DFT results

compound  symmetry  system  measured  method  V/N [Å^3/atom]
CuCdO2  P4/mmm  -  -  vdW-DF-C09  11.4
NbN  P63mc  at 9 GPa  NbN (Fm-3m) at ambient pressure: volume 10.47 Å³/atom (diffraction)  PBEsol  12.3